According to HSE06, hexagonal Al$_{3}$In$_{2}$PdY$_{3}$ (space group P-62m, No. 189) has a calculated VBM–CBM gap of 0.00 eV.
According to GGA-PBEsol, the (010) surface of NbRu4CuAl4 (space group Amm2) (6.3 Å film) has a calculated VBM–CBM gap of 0.00 eV.
At the HSEsol level, the (010) orthorhombic ordered Hg$_{0.5}$Zn$_{0.5}$Te surface (space group Pna2$_{1}$, No. 33) (8.9 Å film) shows a calculated VBM–CBM gap of 2.04 eV.
At the HISS level, monoclinic ordered Hf$_{0.5}$Zr$_{2.5}$PAs (space group Cm, No. 8) shows a calculated VBM–CBM gap of 0.00 eV.
According to PBEsol+SOC, the (111) fcc Co surface (10.0 Å film) has a calculated VBM–CBM gap of 0.00 eV. As measured, bulk Co (A1, Fm-3m) has a band gap of 0 eV (metallic, no gap).
According to GGA-PBEsol, orthorhombic CaGePPd$_{2}$ (space group Fmm2, No. 42) has a calculated VBM–CBM gap of 0.00 eV.
At the r²SCAN level, cubic AlFeMnMo (space group F-43m, No. 216) shows a calculated VBM–CBM gap of 0.00 eV.
At the HSE06 level, the (001) orthorhombic GePtYb surface (space group Pnma, No. 62) (14.9 Å film) shows a calculated VBM–CBM gap of 0.00 eV. As measured, bulk GePtYb (Pnma) has a band gap of 0 eV (a metal, no gap).
At the HISS level, rhombohedral MgO$_{3}$Zr (space group R-3, No. 148) shows a calculated VBM–CBM gap of 7.17 eV.
According to HSE06, the (010) monoclinic KO$_{3}$Ru surface (space group P2$_{1}$/c, No. 14) (8.2 Å film) has a calculated VBM–CBM gap of 2.30 eV.
At the HSE06 level, Lu3Te2SeH3 (space group R32) shows a calculated VBM–CBM gap of 2.16 eV.
According to LDA, the (11-20) surface of Ni2AgCuIn2 (space group P3m1) (6.5 Å film) has a calculated VBM–CBM gap of 0.00 eV.
At the LDA level, a (110) film of Sr4Mg3 (about 9 Å thick, with Al for the outermost Mg) shows a calculated VBM–CBM gap of 0.00 eV.
According to HSEsol, a (010) slab of BiMg$_{5}$Rh$_{6}$ (about 13 Å thick ({110} on the underlying cubic axes)) has a calculated VBM–CBM gap of 0.00 eV.
According to HSE06, orthorhombic AuCsSe$_{3}$U (space group Cmcm, No. 63) (remark: doubtful) has a calculated VBM–CBM gap of 1.79 eV.
According to HSE06, Ba3Sr2SnS6 (space group C2) has a calculated VBM–CBM gap of 2.64 eV.
At the SG4 level, orthorhombic Au$_{2}$In$_{6}$Pd (space group Immm, No. 71) shows a calculated VBM–CBM gap of 0.00 eV.
At the HSE06 level, the (100) orthorhombic AlAu$_{2}$Sr$_{2}$ surface (space group Fdd2, No. 43) (5.4 Å film) shows a calculated VBM–CBM gap of 0.00 eV.
According to r2SCAN+D3(BJ), the (11-20) rhombohedral As$_{4}$BGa$_{2}$In surface (space group R3m, No. 160) (7.8 Å film) has a calculated VBM–CBM gap of 1.06 eV.
At the r2SCAN+D3(BJ) level, a sheet of AgSeO3 (space group P21/m) (2 layers) shows a calculated VBM–CBM gap of 0.00 eV.
According to HISS, CaSn2Te3 (space group P-3m1) has a calculated VBM–CBM gap of 1.08 eV.
According to HSE03, the (100) tetragonal Cl$_{2}$Cs$_{2}$F$_{4}$Rh surface (space group I4/mmm, No. 139) (6.9 Å film) has a calculated VBM–CBM gap of 2.00 eV.
At the rSCAN level, monoclinic AlAs$_{2}$Ga$_{3}$NP (space group Cm, No. 8) shows a calculated VBM–CBM gap of 0.76 eV.
At the HSE06 level, the (010) surface of AgSn2As3 (space group Cc) (12.8 Å film) shows a calculated VBM–CBM gap of 0.16 eV.